1. TaAsCl, sheet: DFT-PBEsol average DOS within approximately ±0.2 eV of the Fermi level 0.489 states/eV per atom
2. LaCu3Pt2 (space group P6/mmm), +1.6% uniaxial strain along [1-100], other dimensions held: DFT (r2SCAN) average DOS within approximately ±0.2 eV of the Fermi level 0.282 states/eV per atom, strain energy Es 2.456 meV per atom, σ_uniaxial (tensile > 0) 3.076 GPa
3. ZrMoTe4 (space group P-6m2, no. 187), +1.5% (0001) biaxial strain: rev-vdW-DF2 average DOS within approximately ±0.2 eV of the Fermi level 0.277 states/eV per atom, strain energy Es 3.713 meV per atom, average in-plane normal stress (+ tensile, − compressive) 1.513 GPa
4. In4NPAs2 (space group R3m, no. 160): DFT-PBEsol average DOS within approximately ±0.2 eV of the Fermi level 0.098 states/eV per atom
5. MgZrSb2 (space group R-3m, no. 166), lattice fixed to that of MgZrBi2: DFT-PBE average DOS within approximately ±0.2 eV of the Fermi level 0.395 states/eV per atom, average vF 4.823 10⁵ m/s
6. Ru5Co (space group P-6m2): DFT-PBEsol (remark: doubtful) average DOS within approximately ±0.2 eV of the Fermi level 0.900 states/eV per atom, maximum local spin moment 1.163 μB
7. ReSeTe, sheet: rSCAN average DOS within approximately ±0.2 eV of the Fermi level 0.660 states/eV per atom
8. Hf4WSi5 (space group R-3m, no. 166): DFT-PBE average DOS within approximately ±0.2 eV of the Fermi level 0.276 states/eV per atom
9. PtFe4 (space group I4/mmm, no. 139): DFT-PBE average DOS within approximately ±0.2 eV of the Fermi level 1.037 states/eV per atom, spin polarization near EF -48.85 %, maximum local spin moment 2.744 μB
10. Fe3Ni3Si2 (space group Pmmm, no. 47), -2% (100) biaxial strain: DFT-PBE average DOS within approximately ±0.2 eV of the Fermi level 0.667 states/eV per atom, spin polarization near EF -58.40 %, maximum local spin moment 2.072 μB, strain energy Es 6.161 meV per atom, average in-plane normal stress (+ tensile, − compressive) -4.512 GPa
11. ZrCrN2 (space group P4/mmm, no. 123): DFT (LDA) average DOS within approximately ±0.2 eV of the Fermi level 0.342 states/eV per atom, average vF 5.961 10⁵ m/s, spin polarization near EF 17.95 %, maximum local spin moment 2.823 μB
12. NiFe (space group Pm-3m): DFT (r2SCAN) average DOS within approximately ±0.2 eV of the Fermi level 1.217 states/eV per atom, spin polarization near EF -76.78 %, maximum local spin moment 3.231 μB [measured: Fe0.5Ni0.5 (alloy, Fm-3m): ordered moment 2.6 μB (for Fe, neutron diffraction and magnetometry)]
13. PbRu2SnO6 (space group P4/mmm, no. 123), under 2 GPa: DFT (LDA) average DOS within approximately ±0.2 eV of the Fermi level 0.945 states/eV per atom
14. face-centered cubic copper: DFT (LDA) average DOS within approximately ±0.2 eV of the Fermi level 0.286 states/eV per atom, average vF 11.21 10⁵ m/s
15. CuFe (space group P-6m2, no. 187): DFT-PBE average DOS within approximately ±0.2 eV of the Fermi level 0.774 states/eV per atom, average vF 3.773 10⁵ m/s, spin polarization near EF -45.80 %, maximum local spin moment 2.451 μB [measured: Fe0.5Cu0.5 (alloy, Fm-3m): ordered moment 2.35 μB (for Fe, low-temperature saturation magnetization)]
16. InGaSe2Te (space group R3m, no. 160): PBE+D3(BJ) average DOS within approximately ±0.2 eV of the Fermi level 0.260 states/eV per atom